DFT results

vdW-DF-C09 predicts that the hafnium zirconium vanadium sulfide HfZr2VS8 [#156] has a magnetization M of 0.08 Bohr magnetons per atom.
GGA-PBEsol gives cubic perovskite TiPbO3 (remark: doubtful) a CBM effective mass of 0.65 m₀.
GGA-PBE predicts that the gadolinium indium gallium oxide GdInGa2O6 [#8] has a ρ_calc of 6.484 g/cm3, an average nearest-neighbor distance of 1.972 Å, a cell length a of 12.43 Å, a cell parameter along the b axis of 3.405 Å, a lattice parameter c of 6.184 Å and a lattice parameter β (conventional cell) of 96.80 °.
GGA-PBE gives Al4PN3 [#215] a ΔEf of -0.89 eV per atom.
rev-vdW-DF2 predicts that Al2B4N5P [#8] ((001) plane strained biaxially by -0.8%) has a d_max from P to its first coordination shell of 1.959 Å and an out-of-plane strain ε⊥ for the (001) orientation of 1.990 %.
As measured, TaYO4 (C2/c) has a formation enthalpy of -2067 kJ/mol (powder, 298 K, oxide melt solution calorimetry). r2SCAN+rVV10 gives M-TaYO4 (remark: doubtful: it includes the strain energy of another functional's geometry) a ΔEf of -3.65 eV per atom.
GGA-PBEsol predicts that the cadmium mercury telluride Cd3HgTe4 [#156] ((0001) plane strained biaxially by -0.5%) has an out-of-plane strain ε⊥ for the (0001) orientation of 0.385 %.
HSE06@PBE predicts that Ga2TeS [#46] has a computed VBM–CBM gap of 0.47 eV.
GGA-PBEsol predicts that the barium strontium ruthenium oxide BaSrRu2O6 [#123] ((100) plane strained biaxially by -1.5%) has a computed VBM–CBM gap of 0.00 eV.
PET-OMAD-S (machine-learned potential) predicts that Zr2CN [P3m1] has a total energy with respect to the P-3m1-ordered phase of -22.96 meV atom⁻¹.
GGA-PBEsol gives Ti2MoVSi4 [Pmm2] a computed VBM–CBM gap of 0.00 eV.
GGA-PBEsol predicts that Be3ZnO3Se [Pm] (-0.75% uniaxial strain along [100]) has a cell length a of 5.117 Å, a cell parameter along the b axis of 3.134 Å, a lattice parameter c of 5.413 Å, a ρ_calc of 4.211 g/cm3, an average nearest-neighbor distance of 1.729 Å and a shortest Se–X distance (X in the first shell) of 2.166 Å.
DFT-LDA gives NiCoGeSi [#31] (at the lattice parameters of PdNiGeSi) an average nearest-neighbor distance of 2.337 Å and an average distance from the Co site to its 10 nearest neighbors of 2.591 Å.
r²SCAN gives Sc3AlGaN5 [Imm2] a volume of 10.4 A^3/atom.
GFN1-xTB (tight binding) predicts that the molybdenum vanadium sulfide Mo3VS8 [#25] ((010) plane strained biaxially by +1%) (remark: doubtful: it relaxed to a cell whose proportions differ from the given one's by over 8%) has an electronic density of states near the Fermi level (within about 0.4 eV) of 0.486 states/eV per atom, a strain energy Es of 1.827 meV atom⁻¹ and an average in-plane normal stress (+ tensile, − compressive) of 1.534 GPa.
GGA-PBE gives the magnesium scandium lutetium oxide MgScLuO4 [#39] (external pressure of 6 GPa) a volume of 11.4 A^3/atom.
GGA-PBEsol gives the cadmium mercury selenide CdHg2Se3 [#5] a ρ_calc of 8.187 g/cm3, an average nearest-neighbor distance of 2.539 Å, a cell length a of 7.255 Å, a lattice parameter c of 9.740 Å, a lattice parameter β (conventional cell) of 93.25 ° and a mean radius of the first coordination shell around the selenium site of 2.707 Å.
GGA-PBE gives Pb2MgBr6 [P-3m1] a ρ_calc of 5.307 g/cm3, an average nearest-neighbor distance of 2.919 Å, a cell length a of 5.322 Å, a lattice parameter c of 11.71 Å and an average distance from the Pb site to its 8 nearest neighbors of 3.221 Å.
GGA-PBEsol gives intermetallic IrRu3 [#166] an electronic density of states near the Fermi level (within about 0.2 eV) of 1.018 states/eV per atom and a mean magnitude of the group velocity on the Fermi surface of 6.055 10⁵ m/s.
Experimentally, unstrained CuI (F-43m) has an electron mass of 0.3 m_e (quoted handbook value). PBE+D3(BJ) gives the copper iodide CuI [#156] (under biaxial strain of +2% in the (0001) plane, other dimensions fixed) a CBM effective mass of 0.21 m₀.
GGA-PBE gives the titanium silicide TiSi [#65] (Amm2 symmetry before relaxation) an electronic density of states near the Fermi level (within about 0.2 eV) of 0.543 states/eV per atom.
PET-MAD-S 1.6 (machine-learned potential) gives LiMgPtSn [F-43m] a ΔEf of -0.71 eV per atom.
GFN1-xTB (tight binding) predicts that Ge2SiC [#156] (external pressure of 0.5 GPa) has an electronic density of states near the Fermi level (within about 0.2 eV) of 0.451 states/eV per atom and a mean magnitude of the group velocity on the Fermi surface of 5.262 10⁵ m/s.
When unstrained MgRuSn4 (I4/mcm) is measured, the volume is 21.21 Å³/atom (diffraction). PET-OMat-S (machine-learned potential) gives intermetallic MgRuSn4 [#140] ((001) plane strained biaxially by +2.4%) a volume of 23.1 A^3/atom.